compound; space group; functional; high-frequency dielectric constant ε∞ (r2SCAN); experiment
cubic Y2O3; #206; r²SCAN; 3.75; electronic permittivity = 3.64
Zn2AsN3; Cmc21; r²SCAN; 5.74; -
indium gallium sulfide In3GaS4; #11; r²SCAN; 8.11; -
Rb2TeO3; #147; r²SCAN; 2.69; -
beta-AgI; #186; r²SCAN; 4.59; electronic permittivity = 4.2 (β (wurtzite))
calcium nickel cobalt oxide CaNiCo2O6; #162; r²SCAN; 6.97; -
WBSe3; #164; r²SCAN; 9.94; -
tungsten molybdenum sulfide W3Mo3S20; #6; r²SCAN; 8.25; -
indium aluminum bismuth antimonide In3Al2BiSb4; #160; r²SCAN; 13.06; -
gallium aluminum fluoride GaAlF6; #148; r²SCAN; 2.07; -
CuAlSi2As4; #112; r²SCAN; 12.53; -
zinc beryllium telluride ZnBe3Te4; #121; r²SCAN; 7.15; -
TlSe-type TlInS2; -; r²SCAN; 7.15; TlInS2 (C2/c): electronic permittivity = 6.55 (in the basal plane, 300 K, Wemple-DiDomenico fit to the visible and near-infrared index)
zinc cobalt aluminum oxide ZnCoAlO4; #74; r²SCAN; 4.70; -
KCuMgSiS4; Pc; r²SCAN; 4.70; -
BaSn2F6·H2O; P-1; r²SCAN; 2.81; -
tungsten molybdenum sulfide WMoS8; #1; r²SCAN; 7.81; -
Si31C33; #156; r²SCAN; 6.65; -
B2AsP; I-42d; r²SCAN; 9.13; -
MgGeP2; #115; r²SCAN; 8.89; -
strontium gold scandium oxide Sr2AuScO4; #74; r²SCAN; 4.23; -
HfOBr2; #71; r²SCAN; 3.90; -
SrThAsP; #109; r²SCAN; 11.60; -
calcium aluminum selenide CaAl2Se4; #66; r²SCAN; 5.38; -